Simulation summary

AM05 gives neutral Sn on the Au site in Sn3Cu4Au (space group No. 25) (periodic cell with 32 atoms) a density of states within about 0.4 eV of the Fermi energy of 0.346 states/eV per atom.

DFT (LDA) gives SnScTe (space group No. 129) (remark: without LO-TO splitting) a highest optical phonon frequency at Γ of 205 1/cm.

HSE03 gives Zn6AuAg3Rh2 (space group No. 107) a mean atomic volume of 15.2 Å³/atom.

hybrid DFT (HSE06) gives Sn2NiPd(10-10) surface (space group No. 164) (13.9-Å-thick slab) (remark: doubtful: it includes the strain energy of another functional's geometry) a surface energy of 1.06 J/m².

hybrid DFT (HSE06) predicts that double perovskite ReCaBa2O6(100) surface (space group No. 87) (5.9-Å-thick slab) has a density of states within about 0.2 eV of the Fermi energy of 0.459 states/eV per atom.

hybrid DFT (HSE06) gives Mo3VNb(001) surface (space group No. 63) (8.8-Å-thick slab) an E_vac − EF of 4.51 eV.

DFT (PBEsol) gives Ti-site K in C54 TiSi2 (space group No. 70) (25% K substitution) a density of states within about 0.4 eV of the Fermi energy of 0.486 states/eV per atom.

PET-OMAD-S (machine-learned potential) predicts that monoclinic NbAlO4(110) surface (space group No. 12) (3.6-Å-thick slab) has a surface energy of 0.78 J/m².

DFT (PBEsol) predicts that a neutral As-on-P antisite (site 4 of 5) in In3Al3P5As (space group Pmm2) (24-atom cell) has a theoretical largest Eg near the Fermi energy of 1.137 eV and a theoretical ε(lowest unoccupied) − ε(highest occupied) of 1.137 eV.

DFT (PBEsol) predicts that ZnRh (space group No. 221) has a mean atomic volume of 13.1 Å³/atom.

DFT (PBEsol) gives GaAl3Se2S2Te2 (space group No. 1) a median optical transition energy of 5.095 eV and an enthalpy of mixing ΔH_mix from the Cc end members Ga2SeSTe and Al2SeSTe of 4.362 meV atom⁻¹.

HISS gives the (11-20) surface of BaYPd2Ga2 (space group P-3m1) (4.5 Å film) an E_vac − EF of 3.42 eV.

DFT (PBEsol) predicts that Cu2GdGe2(100) surface (space group No. 139) (4.0-Å-thick slab) (remark: doubtful) has a density of states within about 0.2 eV of the Fermi energy of 0.423 states/eV per atom.

hybrid DFT (HSE06) gives M-YTaO4 (space group C2/c) a theoretical electronic band gap of 5.67 eV. As measured, it has a band gap of 5.0 eV (transmittance).

r2SCAN-L gives a sheet of BiTeSe4 (space group P-1) (3 layers) a theoretical electronic band gap of 0.00 eV.

DFT (r2SCAN) predicts that O-site F (site 3 of 3) in ZnCa3O4 (space group No. 31) (site fraction 1/16) has a lattice parameter a of 7.730 Å, a lattice constant b of 6.724 Å, a lattice parameter c of 4.743 Å, a mean dopant-site bond length (CN = 5) of 2.481 Å and a relative change in mean atomic volume of 2.036 %.